O2 Rh1 in I4<sub>1</sub>/amd | PBEsol | atomic volume: 11.7 A^3/atom
Mo2 W1 in Fmmm, +1.5% biaxial strain in the (001) plane | EAM (force field) | atomic volume: 16.0 A^3/atom
F1 H1 Y1 in F-43m, at 12 GPa | r²SCAN | lowest q = 0 optical phonon frequency ν<sub>opt</sub> (minus sign if imaginary): 365.0 cm-1
Ga1 Hg1 Te2 in P-6m2 | PBE+D3(BJ) | atomic volume: 33.4 A^3/atom
Al2 Ga3 In1 N6 in Cm, -1% uniaxial strain along [010] | HSE06@PBE | calculated minimum direct energy gap: 2.965 eV
Pt1 Se4 V1 in P-3m1 | r2SCAN+rVV10 | net spin moment: 0.21 μ_B/atom
CaPbTi2O6 in P4/mmm | PBE | calculated minimum direct energy gap: 2.122 eV
NiAs-type TiS, +3% uniaxial strain along [11-20] | vdW-DF-C09 | atomic volume: 14.7 A^3/atom; vs experiment: unstrained TiS (P63/mmc): volume 15.18 Å³/atom (diffraction)
Fe1 N1 in P6<sub>3</sub>/mmc | PBE | near-Fermi-level density of states (DOS, window half-width ≈ 0.2 eV): 0.551 states/eV per atom | Fermi-surface average of v<sub>F</sub>: 3.756 10⁵ m/s | spin polarization ratio near the Fermi energy: -37.08 % | maximum local spin moment: 1.576 Bohr magnetons
O3 Pb1 Sn1 in R3c | PBE | formation energy: -1.34 eV per atom
Al2 Ca1 Hf1 O6 in I-42m | SevenNet-l3i5 (machine-learned potential) (remark: without LO-TO splitting) | highest-frequency Γ mode without LO–TO splitting: 763 cm-1
Al1 In2 Sb3 in Cm | PBEsol | a: 14.99 Å | lattice parameter b: 4.530 Å | unit-cell edge length c: 12.78 Å | ρ<sub>calc</sub>: 5.260 g/cm³ | ⟨d<sub>NN</sub>⟩: 2.720 Å
La3 Tl1 in Pm-3m, +1.2% biaxial strain in the (001) plane | CHGNet 0.3.0 (machine-learned potential) | E(ε) − E(0): 0.080 meV atom⁻¹ | average of the two in-plane principal stresses (tension taken as positive): 0.032 GPa
ordered InTe<sub>0.5</sub>S<sub>0.5</sub> in R-3m | PBEsol | atomic volume: 25.1 A^3/atom
YTaO4 in P-4m2 | LDA | calculated minimum direct energy gap: 2.803 eV; vs experiment: YTaO4 (C2/c): band gap 5.0 eV (transmittance)
ordered Sn<sub>0.3</sub>Ge<sub>0.4</sub>Si<sub>0.3</sub> in Cm, +1.6% biaxial strain in the (100) plane, other dimensions held | GFN1-xTB (tight binding) | E(ε) − E(0): 6.343 meV atom⁻¹ | average of the two in-plane principal stresses (tension taken as positive): 2.359 GPa